Computed values

Ag$_2$ScF$_5$ [Immm] by optPBE-vdW => cell volume per atom 15 Å³/atom
PdSe$_2$ [P2$_1$/c], at 1 GPa by vdW-DF3-opt2 => cell volume per atom 21 Å³/atom; vs experimental value: PdSe2 (Pbca) at ambient pressure: volume = 21.20 Å³/atom (diffraction)
InGa$_2$AlSb$_2$As$_2$ [Cm], -3% uniaxial strain along [001] by r²SCAN => cell volume per atom 27 Å³/atom
monoclinic Sb2SSeTe [P21/m, monoclinic], biaxial ε∥ = +2%, (010) plane by rVV10 => cell volume per atom 31 Å³/atom
BaRhZn$_2$ [R3m] by GGA-PBEsol => cell volume per atom 23 Å³/atom
CsZnSb [R3m] by GGA-PBEsol => cell volume per atom 37 Å³/atom
CdHgSe2 [P3m1], 3 + 3 superlattice by GGA-PBEsol => cell volume per atom 29 Å³/atom
Sc$_3$GaO [Pmmm] by MACE-MPA-0 (machine-learned potential) => cell volume per atom 17 Å³/atom
ScHf$_3$Ti$_2$ [Amm2] by r²SCAN => cell volume per atom 21 Å³/atom
CoPt3O6 [Cmmm], at 2 GPa by r2SCAN+rVV10 (remark: not the ground state) => cell volume per atom 11 Å³/atom
KAuC$_2$ [P4$_2$/mmc] by DFT-LDA (remark: doubtful: it relaxed to a cell whose proportions differ from the given one's by over 8%) => cell volume per atom 22 Å³/atom
CaIr$_2$SiGe [I4mm] by N12 => cell volume per atom 17 Å³/atom
CaAu$_3$B [P4mm] by r2SCAN+rVV10 => cell volume per atom 18 Å³/atom
Ag$_2$B [Pnnm] by GGA-PBEsol (remark: doubtful: it relaxed to a cell whose proportions differ from the given one's by over 8%) => cell volume per atom 15 Å³/atom
In$_3$GaTe$_4$I$_4$ [P1] by rVV10 => cell volume per atom 39 Å³/atom
LaSeAt [R-3m] by PET-MAD-S 1.6+D3(BJ) (machine-learned potential) => cell volume per atom 39 Å³/atom
CoSi$_2$ [I4/mcm] by PET-OMat-S (machine-learned potential) => cell volume per atom 12 Å³/atom; vs experimental value: CoSi2 (Fm-3m): volume = 12.87 Å³/atom (diffraction)
RuAl$_2$ [P4/mmm] by r2SCAN-L => cell volume per atom 17 Å³/atom
NbMo6 [R-3m] by r²SCAN => cell volume per atom 16 Å³/atom
Pb$_3$SnTe$_4$ [R-3m] by r²SCAN => cell volume per atom 34 Å³/atom
TiVNi [I4mm] by GGA-PBEsol => cell volume per atom 13 Å³/atom
Cd$_2$Hg$_2$Zn$_3$Te$_7$ [R3m] by PET-OMat-S (machine-learned potential) => cell volume per atom 34 Å³/atom
MgLiCuSnS$_4$ [I-4] by HSE => cell volume per atom 21 Å³/atom
SrHgSn [P6$_3$mc], -1% uniaxial strain along [0001] by r²SCAN => cell volume per atom 29 Å³/atom